Simulation summary

PET-OMat-S (machine-learned potential) predicts that Sr2ScAg3 (space group P4/mmm) has a cell volume per atom of 27 Å³ per atom.
MACE-MPA-0+D3(BJ) (machine-learned potential) gives Cd4SnTe5 (space group Imm2) (remark: doubtful: it relaxed to a cell whose proportions differ from the given one's by over 8%) a cell volume per atom of 37 Å³ per atom.
HSEsol gives Hf2Ti2O (space group P4/mmm) (uniaxial [110] strain of +2%) a cell volume per atom of 16 Å³ per atom.
PBEsol gives AlBNP (space group Pmm2) (biaxial ε∥ = -3%, (010) plane) a cell volume per atom of 11 Å³ per atom.
MACE-MPA-0 (machine-learned potential) gives RbCaIrH6 (space group F-43m) a cell volume per atom of 13 Å³ per atom.
PBEsol gives Ga2LuAlS6 (space group R3) a cell volume per atom of 19 Å³ per atom.
bond-order (force field) predicts that ZnTe (space group P6_422) (biaxial ε∥ = +1.2%, (11-20) plane) (remark: doubtful: it relaxed to a cell whose proportions differ from the given one's by over 8%) has a cell volume per atom of 25 Å³ per atom. In experiments on unstrained ZnTe (F-43m), the volume is 28.22 Å³/atom (diffraction).
r2SCAN predicts that Rb2CaMgF6 (space group Fm-3m) (under an applied pressure of 4.5 GPa) has a cell volume per atom of 14 Å³ per atom.
r2SCAN+SOC predicts that KCuSe (space group Cmcm) has a cell volume per atom of 28 Å³ per atom. When KCuSe (P63/mmc) is measured, the volume is 24.06 Å³/atom (diffraction).
BEEF-vdW predicts that GeSn2Se2Te (space group P3m1) has a cell volume per atom of 30 Å³ per atom.
PBEsol gives CaGe2O5 (space group P-1) (+2% biaxial strain in the (100) plane) a cell volume per atom of 12 Å³ per atom. Experiment gives unstrained CaGe2O5 (P-1) a volume of 11.35 Å³/atom (diffraction).
PET-MAD-S 1.6 (machine-learned potential) predicts that Ta2TiCo9 (space group P-3m1) has a cell volume per atom of 11 Å³ per atom.
HSE06 predicts that spinel ZnGa2O4 (space group Fd-3m) (-1.5% uniaxial strain along [110]) has a cell volume per atom of 10 Å³ per atom.
rev-vdW-DF2 gives Pb3Zn2SeSTe3 (space group Cm) a cell volume per atom of 32 Å³ per atom.
r2SCAN+D3(BJ) predicts that BiP3S2Te4 (space group R3m) has a cell volume per atom of 25 Å³ per atom.
r2SCAN gives Mg3Hg2ZnS6 (space group P3m1) a cell volume per atom of 23 Å³ per atom.